DFT results

- CaHN in Pnma, no. 62: r2SCAN+D4 static relative permittivity 25.8
- MgSe in R3m, no. 160: PBEsol mean atomic volume 26.2 A^3/atom
- CdZnGeO4 in Pmc21: PBEsol (remark: without LO-TO splitting) highest-frequency Γ mode without LO–TO splitting 701 cm^-1
- Ti6PdCd in Pm-3, no. 200: PET-MAD-S 1.6 (machine-learned potential) softest optical mode frequency at q = 0 (negative if unstable) 119.6 cm^-1
- BaZn2O3 in Immm, no. 71: HSE06 calculated E_g 3.01 eV
- FeS in P4/nmm, +2% uniaxial strain along [100]: rVV10 softest optical mode frequency at q = 0 (negative if unstable) 238.8 cm^-1
- hexagonal Co3N, +1.5% axial strain along [0001] at fixed cross-section: r²SCAN mean nearest-neighbour (NN) spacing 1.875 Å, shortest Co nearest-neighbour distance 1.875 Å, maximum first-shell Co–neighbour separation r_max 1.875 Å
- NbFe2In in Fm-3m, no. 225, +2% equibiaxial strain in (110): r²SCAN softest optical mode frequency at q = 0 (negative if unstable) 177.1 cm^-1
- Rb2Li2ZnCdSe4 in C222, no. 21: PBEsol v_t (polycrystal) 1.843 km/s, Debye temperature from elastic constants 208.9 K
- HfSi3C4 in P-4m2, no. 115: PBEsol softest optical mode frequency at q = 0 (negative if unstable) 117.4 cm^-1
- ordered Hf0.5Zr1.5Au in P4mm, no. 99: HSE06 formation energy per atom -0.45 eV per atom
- Ni2InSn in P4/mmm: PBEsol calculated E_g 0.00 eV
- Pt2S2SeTe in P1: rVV10 DOS within ~0.4 eV of E_F 0.283 states/eV per atom
- Pb3Bi2Se6 in R-3m, no. 166: GFN1-xTB (tight binding) (remark: without LO-TO splitting) highest-frequency Γ mode without LO–TO splitting 212 cm^-1
- TaPd in P4/nmm, no. 129: BLYP DOS within ~0.2 eV of E_F 0.701 states/eV per atom, Fermi velocity averaged over the Fermi surface 3.887 10⁵ m/s
- Rb2CsIrCl6 in I4/m, no. 87: PBEsol (remark: doubtful) electron effective mass 0.88 m_0
- Hg2Mg4SeTe5 in P3m1, no. 156, [11-20] axis strained uniaxially by -1.6%: r²SCAN energy difference ΔE with respect to the unstrained lattice 1.005 meV/atom, uniaxial normal stress (compression negative) -0.610 GPa
- NiAs-type PtSn in P63/mmc, +1.6% biaxial strain in the (11-20) plane: mBEEF mean atomic volume 20.0 A^3/atom [measured: unstrained PtSn (P63/mmc): volume = 19.91 Å³/atom (diffraction)]
- CrO in P42/mmc, no. 131: PBEsol+SOC (remark: not the ground state) calculated E_g 0.00 eV
- MnAu5 in Cmmm, no. 65, constrained to the MnPd5 lattice: PET-OMat-S (machine-learned potential) (remark: without LO-TO splitting) highest-frequency Γ mode without LO–TO splitting 227 cm^-1
- FeAu3 in Pmmn, no. 59: PET-OMat-S (machine-learned potential) softest optical mode frequency at q = 0 (negative if unstable) 41.71 cm^-1
- AgBO2 in I-42d: PBEsol bulk modulus B 210 GPa
- Sc3AlO in P63/mmc, no. 194: r²SCAN mean atomic volume 17.1 A^3/atom
- BaIrSiO6 in P312, no. 149: LDA (remark: doubtful) formation energy per atom -2.28 eV per atom
- BaC2N2Se2 in C2/c, no. 15: r²SCAN mean bond length between the Ba site and its 4 nearest neighbours 2.855 Å
- YScGa2N4 in C2/m, no. 12: r2SCAN+D3(BJ)-ATM (remark: without LO-TO splitting) highest-frequency Γ mode without LO–TO splitting 656 cm^-1
- Hf4ZnAlC2 in P-6m2: PBEsol (remark: without LO-TO splitting) highest-frequency Γ mode without LO–TO splitting 601 cm^-1
- Be2MgHgSe4 in I-4, on the lattice of Be2CdHgSe4: GLLB-SC calculated direct gap E_g,dir 2.688 eV
- BiSeCl in P63mc, no. 186: PBEsol+D3(BJ) mean atomic volume 27.2 A^3/atom
- Si6GeC5 in P31m, no. 157: B1WC calculated direct gap E_g,dir 2.358 eV
- Ti3Ta3C4Si2 in P3m1, no. 156: PBEsol formation energy per atom -0.82 eV per atom
- Ge8SSe6Te in Cmmm, no. 65: PBEsol softest optical mode frequency at q = 0 (negative if unstable) -84.87 cm^-1